With r2SCAN+rVV10, we obtain for the (10-2) surface of bismuth tantalum oxide BiTa<sub>3</sub>O<sub>9</sub> (P2<sub>1</sub>/m, No. 11) (remark: about 0.7 eV more on a face of like energy) a semilocal EA of 3.97 eV and an ionization potential (semilocal DFT) of 7.38 eV.
With r2SCAN+rVV10, we obtain for the magnesium indium sulfide MgIn<sub>2</sub>S<sub>4</sub> (P4<sub>1</sub>22, No. 91) a rigidity modulus of 29 GPa and an E-modulus of 76 GPa.
Calculations on the copper cadmium tin sulfide Cu<sub>2</sub>CdSn<sub>3</sub>S<sub>8</sub> (R-3m, No. 166) with HSE06 yield a calculated lowest direct bandgap of 1.68 eV and a calculated band gap with SOC of 1.52 eV.
Calculations on Rb2IrF6 (P-3m1) with r2SCAN yield a rigidity modulus of 13 GPa and an E-modulus of 35 GPa.
Calculations on the (101) surface of barium indium nitride Ba<sub>3</sub>InN (P4/mbm, No. 127) with r2SCAN yield a surface energy per unit area of 0.31 J/m^2.
With r2SCAN, we obtain for the (10-1) surface of Sr<sub>2</sub>SiS<sub>4</sub> (P2<sub>1</sub>/m, No. 11) an E<sub>vac</sub> − E<sub>VBM</sub> of 4.74 eV.
With r2SCAN, we obtain for the (211) surface of Nb-Ni-Ga compound Nb<sub>4</sub>NiGa (P4/mcc, No. 124) (non-spin-polarized) an E<sub>vac</sub> − E<sub>F</sub> of 4.30 eV.
Calculations on Ba4YCuW2O12 (R-3m) with r2SCAN yield a formation enthalpy of -2.87 eV atom⁻¹.
With r2SCAN, we obtain for H in dilute solid solution in V<sub>4</sub>AlC<sub>3</sub> MAX phase an E<sub>sol</sub>(H_C) of -0.25 eV, a solution energy of H on the C site at saturation of 0.01 eV and a misfit volume of substitutional hydrogen on the carbon sublattice of -0.9 Å3.
Calculations on BaPd2Ge (Pnma) with r2SCAN yield a magnetic moment per atom of 0.00 μB per atom.
With r2SCAN+rVV10, we obtain for the silver telluride AgTe<sub>5</sub> (Cmcm, No. 63) an elongation of the Wulff shape of 1.05, a particle flatness (Wulff model) of 1.26, a relative area of the most exposed facet family in the Wulff construction of 21 %, an average surface energy of the equilibrium crystal shape of 0.343 J/m^2, a formation energy at a particle size of 5 nm of 0.082 eV atom⁻¹ and a sphericity of the Wulff shape of 0.94.
Calculations on the scandium tin oxide Sc<sub>2</sub>SnO<sub>2</sub> (I4/mmm, No. 139) with r2SCAN+rVV10 yield a density of 4.73 g cm⁻³, a decomposition energy (negative if stable) of 87 meV per atom, an E<sub>coh</sub> of 6.24 eV atom⁻¹ and a DOS at E<sub>F</sub> of 0.17 per eV per atom.
With the RPA on the volume (on r2SCAN's orbitals), we obtain for 1T-TiTe<sub>2</sub> (P-3m1, No. 164) a V<sub>RPA</sub> of 26.89 A^3/atom. In the lab, it shows a volume of 26.76 Å³/atom (diffraction).
Calculations on the actinium nitride Ac<sub>3</sub>N<sub>2</sub> (R-3m, No. 166) with r2SCAN+D4 yield an atomic volume of 25.4 A^3/atom.
With r2SCAN, we obtain for the yttrium cobalt silicide YCo<sub>9</sub>Si<sub>4</sub> (I4/mcm, No. 140) a formation enthalpy of -0.40 eV atom⁻¹.
With r2SCAN+rVV10, we obtain for the ruthenium boride RuB<sub>4</sub> (Pnnm, No. 58) a magnetic moment per atom of 0.00 μB per atom.